rVV10 run on MoTi₂S₄Se₂ (space group P-6m2, #187) finished: mean atomic volume = 20.6 Å3/atom
r2SCAN+D3(BJ) run on TiZrSe₄ (space group P2/m, #10) finished: mean atomic volume = 23.7 Å3/atom [observed: volume 23.13 Å³/atom (diffraction)]
DFT-r2SCAN run on GaNiTi (space group P-62m, #189) finished: mean atomic volume = 13.6 Å3/atom [observed: volume 14.08 Å³/atom (diffraction)]
DFT-HSE06 run on ScZr3N4 (space group Pm-3m) finished: mean atomic volume = 11.7 Å3/atom